Formula  Space group  Case  Functional  Remark  Work function [eV]  observed
TiMoP2  Imm2  (010) surface, 8.2 Å film  PBEsol  -  4.63  -
IrNbSi  #62  (001) surface plane, 10.9 Å thin film  r2SCAN  -  4.29  -
3R-S₂Ta  -  freestanding sheet, 2-layer  PBE+D3(BJ)  -  5.97  S2Ta (P63/mmc): work function = 5.6 eV
Pt2GeSi  -  (100) film, about 7 Å thick (on the ordered crystal's own axes)  HSE03  doubtful: this k-mesh is coarse for a metal  4.97  -
rocksalt SbSc  #225  (001) surface plane, 8.8 Å thin film  PBEsol  -  4.07  -
AgAu  #187  (112̄0) surface plane, 5.9 Å thin film  PBE  -  4.58  -
β-Ag2Te  P21/c  (001) surface, 11.4 Å film  PBE+D4  -  4.13  -
C54 Ge₂Ti  #70  (001) surface plane, 8.8 Å thin film  LDA  -  4.19  -
Pd₄S  #114  (100) surface plane, 10.1 Å thin film  r2SCAN  -  4.83  -
Ge₇KNa  #156  (112̄0) surface plane, 6.3 Å thin film  r2SCAN  -  2.63  -
HfMoN₂  #187  (112̄0) surface plane, 8.9 Å thin film  PBE  -  3.94  -
GeGaSbTe4  R3m  sheet, 1 layer  rVV10  doubtful  5.00  -
TaMo  Cmmm  (100) surface, 9.6 Å film  PBEsol  -  3.98  -
Au₂Sr  #191  (112̄0) surface plane, 7.2 Å thin film  r²SCAN+rVV10  -  3.53  -
B₂Ru  #59  (100) surface plane, 4.3 Å thin film  PW91  -  4.94  -
AgCaP  #189  (101̄0) surface plane, 18.3 Å thin film  PBE  -  2.55  -